First-principles data

PBEsol gives tetragonal AuCuLa10 (I4/mmm) a volume of 30 Å³/atom.

r²SCAN gives tetragonal CaKCsH4 (I4mm) a volume of 22 Å³/atom.

EAM (force field) predicts that TaAg2 (Cmcm) has a volume of 18 Å³/atom.

r²SCAN predicts that tetragonal ZnRu2W (P4/mmm) has a volume of 14 Å³/atom.

r²SCAN predicts that rhombohedral ScCdSbTe (R3m) has a volume of 36 Å³/atom.

MACE-MPA-0 (machine-learned potential) gives hexagonal CuY (P63/mmc) a volume of 23 Å³/atom.

r2SCAN+SOC gives tetragonal Li5LuF8 (I-4m2) a volume of 10 Å³/atom.

optPBE-vdW gives tetragonal ordered Ba0.25Sr0.75NiSi (I4mm) a volume of 24 Å³/atom.

HISS gives tetragonal Pd2TiSb (P4/mmm) a volume of 16 Å³/atom.

PBEsol gives rhombohedral RhAg2CsCl6 (R-3) a volume of 29 Å³/atom.

PBEsol predicts that orthorhombic AuPtLa2 (Amm2) has a volume of 25 Å³/atom.

SevenNet-0 (machine-learned potential) predicts that monoclinic BiLi2SbTe4 (P2/m) has a volume of 29 Å³/atom.

PET-OMat-S+D3(BJ) (machine-learned potential) gives rhombohedral Al3GaBP5 (R3m) (-1% biaxial strain parallel to (0001)) a volume of 18 Å³/atom.

PBEsol+SOC gives MoSi2-type AlAu2 (+1% biaxial strain parallel to (001)) a volume of 16 Å³/atom.

PET-OMat-S (machine-learned potential) predicts that monoclinic Rb2H2Te (C2/c) has a volume of 32 Å³/atom.

HSE06 predicts that monoclinic ordered Rb0.5K0.5AgTe (C2/m) has a volume of 34 Å³/atom.

r²SCAN predicts that Ag2Zn2TeO6 (C2/m) (at 16 GPa) has a volume of 11 Å³/atom.

r²SCAN predicts that tetragonal Zr2CO (P4/mmm) has a volume of 12 Å³/atom.

r²SCAN gives rhombohedral TlRb2NaCl6 (R-3) a volume of 29 Å³/atom.

r2SCAN+rVV10 gives tetragonal FeTi2H2 (I4/mmm) a volume of 9 Å³/atom.

PBEsol+D3 predicts that tetragonal ordered In0.4Ga0.6P (I-4m2) has a volume of 22 Å³/atom.

LDA predicts that orthorhombic ZrSe5 (Cmcm) (uniaxial [001] strain of -0.8%) has a volume of 25 Å³/atom.

r²SCAN predicts that tetragonal ZnGeP2 (P-4m2) has a volume of 20 Å³/atom. Measurements on ZnGeP2 (I-42d) find a volume of 20.05 Å³/atom (diffraction).

SCAN+rVV10 predicts that trigonal Si3Ge2Sn (P3m1) has a volume of 23 Å³/atom.